Simulation summary

formula & symmetry & case & theory & remark & result & expt. \\
\hline
ZrTi3O8 & Cmmm, No. 65 & - & GGA-PBE & - & maximum first-shell bond length around zirconium 2.101 Å & - \\
Ta4Nb4SiCN4 & C222, No. 21 & -4.5% biaxial strain in the (001) plane & PET-MAD-S 1.6 (machine-learned potential) & - & E_strained − E_unstrained 72.18 meV/atom; mean in-plane stress (negative in compression) -21.33 GPa & - \\
VSe2 (vanadium diselenide) & - & 2D form, +1.6% biaxial strain in its plane & GGA-PBEsol & not the ground state & spin polarisation near the Fermi level -10.26 %; maximum local spin moment 0.404 Bohr magnetons; E_strained − E_unstrained 4.817 meV/atom; average in-plane stress (tensile positive) 1.397 N/m & - \\
Li5AgTe3 & P-62m & - & r²SCAN & - & volume per atom 26 Å³/atom & - \\
WSi2 (tungsten disilicide) & P6/mmm, No. 191 & - & GGA-PBEsol & - & volume per atom 14 Å³/atom & WSi2 (I4/mmm): volume 13.48 Å³/atom (diffraction) \\
Au3Bi2PS6 & P-3m1, No. 164 & - & r²SCAN & - & N(E) within ~0.4 eV of EF 0.206 states/eV per atom & - \\
Rh2Cu & I4/mcm, No. 140 & +0.5% biaxial strain in the (100) plane & LDA & - & calculated band gap 0.0 eV & - \\
LaLuAl2O6 & Imm2, No. 44 & - & GGA-PBE & doubtful & orientationally averaged effective hole mass (harmonic average) 0.998 m0 & - \\
W4S3Se5 & P3m1, No. 156 & +1% biaxial strain in the (0001) plane & r²SCAN+D3(BJ) & - & calculated smallest valence-to-conduction band gap at the same k-point 0.950 eV & - \\
YScO3 (yttrium scandate) & R-3c, No. 167 & at 4.5 GPa & GGA-PBEsol & - & calculated band gap 3.8 eV & YScO3 (amorphous): band gap 6.0 eV (film) \\
Sr2TiSnO6 & I4/m & - & r²SCANh & - & calculated smallest valence-to-conduction band gap at the same k-point 4.217 eV & - \\
Na2CdSnSe4 & C2/m, No. 12 & -1.5% biaxial strain in the (010) plane & PET-OMAD-S (machine-learned potential) & - & volume per atom 23 Å³/atom & - \\
CoAg2Cu & R3m & -3% uniaxial strain along [0001], other dimensions held & GGA-PBE & - & magnetic moment 0.4 μ_B/atom & - \\
Co2NiSi6 & Cmcm, No. 63 & - & MACE-MPA-0 (machine-learned potential) & - & energy difference ΔE with respect to the I4/mmm ordered configuration -6.727 meV/atom & - \\
NbW2Ta & P4mm & - & PET-OMat-S (machine-learned potential) & - & volume per atom 17 Å³/atom & - \\
Pb2SSe & - & 2D form & GGA-PBEsol & doubtful & electron affinity 3.2 eV & - \\
CuPt-ordered In2AsSb & - & +1.5% biaxial strain in the (10-10) plane, other dimensions held & GGA-PBEsol & - & calculated band gap 0.0 eV & InAs0.50Sb0.50 (alloy, zinc blende, F-43m): band gap 0.11 eV (film, 5 K, magneto-infrared transmission) \\
MnCrAl2 & Fm-3m, No. 225 & - & LDA & without LO-TO splitting & maximum zone-center phonon frequency (no LO-TO splitting) 350 cm-1 & - \\
LaTe3 (lanthanum tritelluride) & - & 2D form & PET-OMat-S (machine-learned potential) & doubtful: it relaxed to a cell whose proportions differ from the given one's by over 8% & lowest ω_opt(Γ) (< 0 if imaginary) 14.66 cm-1 & - \\
TaMoN2 & P-3m1, No. 164 & -0.8% biaxial strain in the (10-10) plane & GGA-PBEsol & - & N(E) within ~0.2 eV of EF 0.380 states/eV per atom; mean Fermi velocity ⟨vF⟩ 6.307 10⁵ m/s; E_strained − E_unstrained 3.385 meV/atom; mean in-plane stress (negative in compression) -6.093 GPa & - \\
LaV2PbO6 & Cmmm, No. 65 & - & PBE+U & - & unit cell dimension a 7.999 Å; cell length b 8.037 Å; c-axis length 3.855 Å & - \\
smithsonite (zinc carbonate) & - & +1.5% biaxial strain in the (0001) plane & WC & - & volume per atom 9 Å³/atom & unstrained ZnCO3 (R-3c): volume 9.39 Å³/atom (diffraction) \\
BaSrScNbO6 & P4/nmm & -3.6% uniaxial strain along [110] & GGA-PBE & - & unit cell dimension a 5.737 Å; c-axis length 8.373 Å; crystallographic density Dx 5.535 g/cc; average nearest-neighbor distance 2.145 Å; shortest Ba–neighbor distance in the first coordination shell 2.798 Å; maximum first-shell bond length around barium 3.031 Å & - \\
Mg2CdZnTe4 & P3m1 & P3m1 order with 10% unlike pairs & SevenNet-0 (machine-learned potential) & - & total energy with respect to the P3m1 configuration with 20% unlike-atom pairs 0.394 meV/atom & - \\